Simulation summary

According to SevenNet-0 (machine-learned potential), Mn2IrZn2PtAl2 (P-4m2, no. 115) (remark: doubtful: it relaxed to a cell whose proportions differ from the given one's by over 8%) has a volume per atom of 14.4 Å3/atom.
According to PET-MAD-S 1.6+D3(BJ) (machine-learned potential), C30H32N2O2 (P-1, no. 2) (P = 3 GPa) (remark: without LO-TO splitting) has a highest optical phonon frequency at Γ of 3211 cm⁻¹.
As measured, C12H16NiO2S8 (P-1) has a volume of 12.35 Å³/atom (150 K, diffraction). According to PET-MAD-S 1.6+D3(BJ) (machine-learned potential), C12H16NiO2S8 (P-1) has a volume per atom of 12.0 Å3/atom.
At the DFT (PBEsol) level, V2Mn4GeSi (I4mm) shows a density of states within about 0.4 eV of the Fermi energy of 0.861 states/eV per atom, a spin polarization near the Fermi level of -34.27 %, an isotropic shear modulus μ (Hill approximation) of 113.8 GPa, a VRH Young's modulus of 294.8 GPa, a highest phonon frequency at q = 0 for the cell used in the calculation of 361.8 cm⁻¹ and a largest atomic spin magnetic moment of 0.555 μ_B.
At the GFN1-xTB (tight binding) level, PbGe14Si (P3m1) (at 2 GPa) shows a density of states within about 0.4 eV of the Fermi energy of 0.113 states/eV per atom.
According to HISS, scandium copper aluminum germanide (ScCuAl4Ge2) (R-3m, no. 166) has a density of states within about 0.2 eV of the Fermi energy of 0.140 states/eV per atom.
Measurements on CuSbS2 (Pnma) find a band gap of 1.5 eV (approximate). At the M06-SX level, chalcostibite copper antimony disulfide shows a calculated band-gap energy of 2.07 eV.
At the DFT-LDA level, C10H12P2O4 (P-1, no. 2) shows a directionally averaged hole effective mass (harmonic mean) of 2.128 m_e.
According to SevenNet-l3i5 (machine-learned potential), the Ce-Ni-Cd compound CeNiCd (P-62m, no. 189) has a volume per atom of 20.7 Å3/atom.
According to rev-vdW-DF2, Pb2HgS2I2 (C2/m, no. 12) has a unit-cell edge length a of 14.05 Å, a lattice parameter b of 4.396 Å, a lattice parameter c of 9.179 Å, a ρ_calc of 6.838 g cm⁻³, an average nearest-neighbor distance of 2.811 Å and a conventional unit cell angle β of 126.9 degrees.
According to r2SCAN+D3(BJ), C14H4Br10 (P-1) (at 3 GPa) has a directionally averaged hole effective mass (harmonic mean) of 2.035 m_e.
According to DFT (PBEsol), Ag2CdZn3Ga2S8 (P1, no. 1) (P = 6 GPa) has a volume per atom of 19.3 Å3/atom.
At the HSE06 hybrid DFT level, chalcopyrite MgSnSb2 (remark: doubtful: it includes the strain energy of another functional's geometry) shows a formation energy of -0.21 eV atom⁻¹.
At the HSE06 hybrid DFT level, NbMo3Se2Te6 (P3m1, no. 156) shows a density of states within about 0.4 eV of the Fermi energy of 0.229 states/eV per atom.
At the r2SCAN meta-GGA level, the Rh-Co-Pt-Al compound RhCo2Pt2Al5 (P4/mmm, no. 123) shows a formation energy of -0.84 eV atom⁻¹.
At the DFT (PBEsol) level, CaFeSb2O6 (R3) shows an absorption edge at α = 10 μm⁻¹ of 0.252 eV, a reflectance at 589 nm of 24.02 %, a RI at 589 nm of 2.722, a 589 nm extinction coefficient of 0.690, a RI at 193 nm of 1.866 and a 193 nm extinction coefficient of 1.310.
According to MS2, the Nb-Cr compound Nb5Cr (P4/mmm, no. 123) has a density of states within about 0.2 eV of the Fermi energy of 1.275 states/eV per atom.
Measurements on unstrained PtMn (P4/mmm) find an ordered moment of 4.3 μB (powder, for Mn, 295 K, neutron diffraction). At the HISS level, L10 PtMn (+2.25% [100] uniaxial strain) (remark: doubtful: the run may have ended in a false, metastable or unconverged electronic or spin state) shows a density of states within about 0.4 eV of the Fermi energy of 0.207 states/eV per atom and a largest atomic spin magnetic moment of 4.513 μ_B.
According to r2SCAN+D3(BJ), C12H10Cl2HgN2O4 (P-1) (at 2 GPa) has a distance from N to its farthest first-shell neighbor of 1.336 Å and a volume change of -9.201 %.
At the HSE06 hybrid DFT level, the Fe-Co-Mn compound Fe9Co2Mn (P4/mmm, no. 123) shows a volume per atom of 12.5 Å3/atom.
At the OFR2 level, gold(III) chloride (P21/c, no. 14) (under +1.5% shear between [001] and [010]) shows a calculated direct gap E_g,dir of 1.308 eV.
At the HSE06 hybrid DFT level, Ge3PbC4 (Pm) shows a density of states within about 0.2 eV of the Fermi energy of 0.163 states/eV per atom.
According to BEEF-vdW, manganese mercury gallium carbide (Mn4HgGaC2) (P-6m2, no. 187) has a volume per atom of 12.2 Å3/atom.
In experiments on SnGeS3 (monoclinic, P21/c), the density is 3.879 g/cm³ (calculated from X-ray cell). At the r2SCAN+rVV10 level, SnGeS3 (P-31m) shows a unit-cell edge length a of 6.389 Å, a lattice parameter c of 6.488 Å, a ρ_calc of 4.163 g cm⁻³ and an average nearest-neighbor distance of 2.330 Å.